Computed values

Crystal; Symmetry; Case; measured; Theory; Volume [Å³ per atom]
hexagonal close-packed lutetium; -; at 1 GPa; Lu (P63/mmc) at ambient pressure: volume 29.69 Å³/atom (diffraction); PBE+D3; 27
CuIrPtRu; P4mm, No. 99; -; -; DFT (PBEsol); 13
SrCaS2; P4/mmm; -; -; PET-MAD-S 1.6 (machine-learned potential); 26
cesium tellurium iodide; Fm-3m, No. 225; -; -; DFT (PBEsol); 43
BaCa2Sb2; P-3m1, No. 164; -; -; DFT (LDA); 36
calcium oxide; -; +1.2% biaxial strain in the (001) plane; unstrained CaO (Fm-3m): volume 13.91 Å³/atom (diffraction); DFT (PBE); 14
Pt; Fm-3m; -; volume 15.09 Å³/atom (diffraction); DFT (r2SCAN); 15
C2HfSi; P-4m2, No. 115; -3% uniaxial strain along [100]; -; DFT (PBE); 13
cubic barium fluoride; Fm-3m, No. 225; -; volume 19.86 Å³/atom (diffraction); PET-OMAD-S (machine-learned potential); 19
M'-yttrium tantalate; P2/c, No. 13; -; volume 12.22 Å³/atom (diffraction); PET-OMAD-S (machine-learned potential); 12
N4Sc3Zr; Pm-3m, No. 221; -; -; DFT (PBE); 12
ordered Al0.5In0.5P; P-4m2, No. 115; -; -; DFT (PBEsol); 23
HfMoN4Ti2; I-4m2, No. 119; -; -; DFT (r2SCAN); 10
ordered RuGe0.5Si0.5; P4/mmm, No. 123; -; -; PET-OMat-S (machine-learned potential); 13
α-titanium; P63/mmc, No. 194; -1.6% biaxial strain in the (0001) plane; unstrained Ti (P63/mmc): volume 17.66 Å³/atom (diffraction); DFT (PBE); 17
C4Ta3Ti; P4/mmm, No. 123; -; -; PET-OMAD-S (machine-learned potential); 11
AlGa2P3; I-4m2, No. 119; -; -; GFN1-xTB (tight binding); 22
germanium; -; -; volume 22.64 Å³/atom (298 K, diffraction); DFT (PBEsol); 23
copper; -; at 1.5 GPa; Cu (Fm-3m) at ambient pressure: volume 11.81 Å³/atom (diffraction); DFT (PBE); 12
C2TaTi; P-4m2, No. 115; -; -; PET-OMAD-S (machine-learned potential); 13
anti-NiAs-type niobium nitride; -; -2% biaxial strain in the (0001) plane; unstrained NbN (P63/mmc): volume 10.55 Å³/atom (diffraction); DFT (PBE); 11
GaLi2Pt; F-43m, No. 216; -; volume 13.97 Å³/atom (diffraction); DFT (PBEsol); 13
MoTi; Pm-3m, No. 221; -; -; EAM (force field); 16
rutile GeO2; P42/mnm; started as Pnnm; volume 9.22 Å³/atom (diffraction); DFT (LDA); 9
ordered ZnS0.5Te0.5; R3m, No. 160; -; -; Stillinger-Weber (force field); 24
rock-salt ScN; Fm-3m; -; volume 10.94 Å³/atom (diffraction); DFT (PBE); 12
bromargyrite (silver bromide); -; at 6 GPa; AgBr (Fm-3m) at ambient pressure: volume 24.07 Å³/atom (diffraction); PET-OMAD-S (machine-learned potential); 21
AlB2-type YB2; P6/mmm; -; volume 12.12 Å³/atom (diffraction); DFT (PBEsol); 12
hexagonal close-packed rhenium; -; -; volume 14.71 Å³/atom (diffraction); DFT (r2SCAN); 15
Ag3In; Pmm2, No. 25; -; Ag3In (Pm-3m): volume 17.79 Å³/atom (diffraction); DFT (LDA); 17
chalcopyrite LiGaTe2; I-42d; at 1 GPa; -; DFT (PBEsol); 28
AsB2N; P-4m2, No. 115; at 3 GPa; -; DFT (PBEsol); 9